DFT results

* rhombohedral graphite (carbon): vdW-DF2 mean atomic volume 9.3 Å³ per atom; vs experiment: volume = 8.74 Å³/atom (diffraction)
* magnesium orthotitanate [Imma], P = 12 GPa: PBEsol calculated direct band gap 3.456 eV
* ordered CrCu2Al2.5In1.5 [C2]: r2SCAN net magnetization 0.48 μB/atom
* Ba2IrNiZn6 [R-3m], +1% uniaxial strain along [1-100]: PET-OMat-S (machine-learned potential) uniaxial stress (tension positive) 0.451 GPa
* Ga2Si2O7 [C2/m], -3.6% strain along the [001] axis, no transverse cell relaxation: PET-OMat-S (machine-learned potential) energy difference ΔE with respect to the unstrained lattice 13.37 meV per atom, uniaxial stress (tension positive) -11.28 GPa
* MnPt2Zn [R-3m]: r2SCAN net magnetization 0.00 μB/atom
* cubic lanthanum titanium trioxide [Pm-3m]: LDA near-Fermi-level density of states (DOS, window half-width ≈ 0.2 eV) 0.396 states/eV per atom
* La4Ti3O12 [R-3], +1.6% (0001) biaxial strain, out-of-plane dimension fixed: evGW@r²SCAN calculated Eg 5.54 eV; vs experiment: unstrained La4Ti3O12 (R-3): band gap = 3.95 eV (powder, diffuse reflectance onset)